DFT results

Compound	Space group	Case	Functional	Remark	Result	expt.
cubic Tl<sub>3</sub>OI	No. 221	-	N12	-	formation enthalpy -0.37 eV per atom	-
tetragonal LaGeS	No. 129	-	GGA-PBEsol	-	formation enthalpy -1.43 eV per atom	-
cubic Zr<sub>6</sub>AgIn	No. 200	-	DFT-LDA	-	electronic DOS in a window of about ±0.4 eV centered on the Fermi energy 0.926 states/eV per atom	-
rhombohedral LiAuH<sub>2</sub>	No. 166	uniaxial strain ∥ [11-20]: -3%, transverse dimensions constant	r²SCAN	-	strain energy E<sub>s</sub> 1.876 meV/atom; axial stress under uniaxial loading (tensile positive) -1.967 GPa	-
cubic Re<sub>3</sub>Si	No. 223	-	GGA-PBEsol	-	crystallographic density D<sub>x</sub> 17.31 g cm⁻³; ⟨d<sub>NN</sub>⟩ 2.485 Å; cell parameter a 4.828 Å; average distance from the Re site to its 14 nearest neighbors 2.806 Å	-
trigonal BaCa<sub>2</sub>Bi<sub>2</sub>	No. 164	-	HISS	-	effective mass of electrons 0.47 m_e	-
Nb3Pd2	I4/mmm	-1.5% biaxial strain in the (001) plane	r²SCAN	without LO-TO splitting	maximum zone-center phonon frequency (no LO-TO splitting) 234 1/cm	-
hexagonal YSi<sub>2</sub>	-	uniaxial strain ε = +2.4% along [1-100]	r2SCAN+rVV10	-	cell volume per atom 18.9 Å3/atom	unstrained YSi2 (P6/mmm): volume 17.71 Å³/atom (diffraction)
tetragonal MgAuZn<sub>2</sub>	No. 123	-	GGA-PBEsol	-	direction-averaged ρλ 8.066 10⁻¹⁶ Ω m²; ρ<sub>0λ</sub> within the basal plane 7.928 10⁻¹⁶ Ω m²; ρλ along the c-axis 8.355 10⁻¹⁶ Ω m²; Poisson's ratio (Hill) 0.368; longitudinal wave speed c<sub>L</sub> in a polycrystal 3.718 km s⁻¹; S-wave velocity of the polycrystalline material 1.698 km s⁻¹	-
tetragonal YTiIr<sub>2</sub>Al	No. 119	-	HSE	-	calculated bandgap 0.00 eV	-
rhombohedral Al<sub>6</sub>WO<sub>12</sub>	No. 148	-	HISS	-	calculated bandgap 5.59 eV	-
Ti4PAsBiSb	P2/m	-1.5% biaxial strain in the (001) plane	GGA-PBEsol	-	cell volume per atom 18.4 Å3/atom	-
cubic RhAsSe	No. 198	-	r²SCAN	-	ε(0) 22.5	-
rhombohedral Nb<sub>3</sub>C<sub>2</sub>	No. 160	same cell size and shape as Zr<sub>3</sub>C<sub>2</sub>	r²SCAN	-	electronic DOS in a window of about ±0.2 eV centered on the Fermi energy 0.574 states/eV per atom; ħω_p (directional average) 3.973 eV; intraband plasma energy for polarisation parallel to the basal plane 4.232 eV; ω<sub>p</sub> ∥ c 3.397 eV; direction-averaged ρλ 13.57 10⁻¹⁶ Ω m²; ρ<sub>0λ</sub> within the basal plane 12.31 10⁻¹⁶ Ω m²	-
tetragonal MgPtNiZn	No. 119	-	HSE	-	electronic DOS in a window of about ±0.2 eV centered on the Fermi energy 0.218 states/eV per atom; average electron speed at the Fermi level 10.58 10⁵ m/s	-
tetragonal ordered ZrAl<sub>0.5</sub>In<sub>0.5</sub>	No. 139	same cell size and shape as Zr<sub>2</sub>ZnIn	r²SCAN	-	electronic DOS in a window of about ±0.2 eV centered on the Fermi energy 0.626 states/eV per atom; average electron speed at the Fermi level 4.836 10⁵ m/s; ħω_p (directional average) 4.785 eV; intraband plasma energy for polarisation parallel to the basal plane 5.271 eV; ω<sub>p</sub> ∥ c 3.623 eV; direction-averaged ρλ 11.63 10⁻¹⁶ Ω m²	-